Computed values

Calculations on monoclinic cesium bisulfate ((100) in-plane biaxial strain of -1.5%) with HSE06@PBE yield a computed E$_{g}$^dir of 7.240 eV. With HSE06@PBE, we obtain for monoclinic Al$_{2}$GeSiO$_{7}$ (space group Cm) ((001) in-plane biaxial strain of -0.75%) a computed E$_{g}$^dir of 5.603 eV. With HSE, we obtain for orthorhombic FeSeS (space group Pmn2$_{1}$) ((100) in-plane biaxial strain of -2.4%) a computed E$_{g}$^dir of 2.408 eV. With HSE, we obtain for trigonal magnesium germanium nitride (MgGeN$_{2}$) (space group P3m1) a computed E$_{g}$^dir of 1.443 eV. Measurements on MgGeN2 (Pna21) find a band gap of 4.28 eV (film, optical transmittance). With HSE, we obtain for β-Zn2V2O7 (space group C2/m) a computed E$_{g}$^dir of 3.916 eV. With GW (G0W0@PBE), we obtain for orthorhombic scandium tantalate (ScTaO$_{4}$) (space group Cmmm) a computed E$_{g}$^dir of 4.010 eV. With GGA-PBE, we obtain for HfO2 (space group P42/nmc) a computed E$_{g}$^dir of 4.734 eV. Experimentally, HfO2 (monoclinic, P21/c) has a smallest direct gap of 5.61 eV (powder, 300 K, diffuse reflectance). With HSE06@PBE, we obtain for monoclinic Mg$_{3}$CdHgSSe$_{4}$ (space group Pm) a computed E$_{g}$^dir of 1.550 eV. Calculations on tetragonal HfZrSe$_{4}$ (space group P-4m2) with GGA-PBE yield a computed E$_{g}$^dir of 0.366 eV. Calculations on orthorhombic Pb$_{2}$SnTiO$_{6}$ (space group Pmm2) with HSEsol yield a computed E$_{g}$^dir of 3.345 eV. With MS2, we obtain for monoclinic Y$_{2}$AlBN$_{4}$ (space group Pm) a computed E$_{g}$^dir of 0.757 eV. With GGA-PBE, we obtain for AgCl (space group P63mc) a computed E$_{g}$^dir of 1.195 eV. In the lab, AgCl (phase not stated) shows a smallest direct gap of 5.46 eV (4.2 K, exciton peak plus binding energy, optical absorption). Calculations on anatase titanium dioxide (space group I4$_{1}$/amd) (-2% [110] uniaxial strain) with HSEsol yield a computed E$_{g}$^dir of 3.876 eV. In the lab, unstrained TiO2 (anatase, I41/amd) shows a smallest direct gap of 3.5 eV. Calculations on Rb2PtCl4 (space group P4/mmm, tetragonal) with HSE06@PBE yield a computed E$_{g}$^dir of 3.519 eV. With HSE06@PBE, we obtain for hexagonal WMoSe$_{2}$Te$_{2}$ (space group P-6m2) ((0001) in-plane biaxial strain of +1.2%) (remark: doubtful: the step to a band edge, which was taken from another method's bands, may not hold here) a computed E$_{g}$^dir of 0.910 eV. With HSE06@PBE, we obtain for monoclinic Zn$_{4}$Se$_{3}$Te (space group Cm) ([010] axis strained by +3%, remaining dimensions unchanged) a computed E$_{g}$^dir of 1.646 eV.